- Ga2Se2Te (I41md), (110) in-plane biaxial strain of -3%: r²SCANh calculated minimum direct band gap 2.567 eV, strain energy per atom 8.310 meV per atom, mean in-plane stress σ_∥ (positive = tensile) -1.609 GPa
- MoSiGe (P3212): PET-MAD-S 1.6 (machine-learned potential) (remark: without LO-TO splitting) highest-frequency Γ mode without LO–TO splitting 350 cm-1
- BaZn2GaSn (I4mm): HSE06 (remark: without LO-TO splitting) highest-frequency Γ mode without LO–TO splitting 169 cm-1
- Rb2CsKAg4S4 (C2/m): HSE06 lowest optical-branch frequency at the BZ center (negative for an imaginary mode) 43.85 cm-1
- MnTeF (P3m1), on the lattice of MnSeF: r2SCAN density of states within about 0.2 eV of the Fermi energy 0.278 states/eV per atom, ⟨v_F⟩ 6.763 10⁵ m/s, spin polarization near E_F 39.18 %, largest on-site spin moment 4.201 μB
- Pb3GeO4 (I4mm): MACE-MPA-0 (machine-learned potential) (remark: without LO-TO splitting) highest-frequency Γ mode without LO–TO splitting 460 cm-1
- ZnN2F2 (C2/m), pressure: 1 GPa: vdW-DF2 lowest optical-branch frequency at the BZ center (negative for an imaginary mode) 67.17 cm-1
- MgCd2S3 (P-3m1), (0001) in-plane biaxial strain of -1%: r2SCAN volume per atom 19.2 A^3/atom
- NbZrTa2Ge2 (I4mm): PBEsol E_form -0.54 eV per atom
- BaV2As2O11 (R-3m): r2SCAN (remark: without LO-TO splitting) highest-frequency Γ mode without LO–TO splitting 989 cm-1
- CdS (R3m), (0001) in-plane biaxial strain of +2.25%: HSE06 calculated energy gap 2.05 eV; vs lab value: unstrained CdS (P63mc): band gap = 2.58 eV (at 1.3 K)
- bismuthinite (Bi2S3) (Pnma), -1.6% uniaxial strain along [001]: r²SCAN+D3(BJ) lowest optical-branch frequency at the BZ center (negative for an imaginary mode) 18.08 cm-1
- VInSbF6 (P3), (0001) in-plane biaxial strain of +1%: LDA calculated energy gap 0.58 eV
- KCd2InSe4 (I-42m): HSE06 (remark: doubtful: it relaxed to a cell whose proportions differ from the given one's by over 8%) calculated energy gap 1.66 eV
- Sb3AlN3P (P3m1): PBEsol E_form 0.17 eV per atom
- Pb2HfTiO6 (Cm): PBEsol electron band mass 0.38 m0
- InAl2N3 (P3m1), uniaxial [0001] strain of -1%: HSE06 calculated energy gap 2.41 eV
- Sc2Ag2C (R-3m): r2SCAN calculated energy gap 0.00 eV
- Mn2CoGe (F-43m): rSCAN (remark: doubtful: the run may have ended in a false, metastable or unconverged electronic or spin state) magnetic moment per atom 2.23 μB per atom; vs lab value: saturation moment per atom = 0.7475 μB (polycrystal, 5 K, SQUID)
- Li4MgN2 (R-3m): HSE06 electron band mass 0.23 m0
- InGa5AlAs7 (R3m): LDA (remark: doubtful: the gap is so narrow that the bands may be crossed or inverted) calculated minimum direct band gap 0.038 eV
- ZnZr (P-3m1), cell parameters taken from MgZr: HSE06 calculated energy gap 0.00 eV
- InGaB2As4 (Amm2): LDA E_form 0.12 eV per atom
- CdCo3Al2 (P4/mmm): PET-OMat-S (machine-learned potential) lowest optical-branch frequency at the BZ center (negative for an imaginary mode) 115.7 cm-1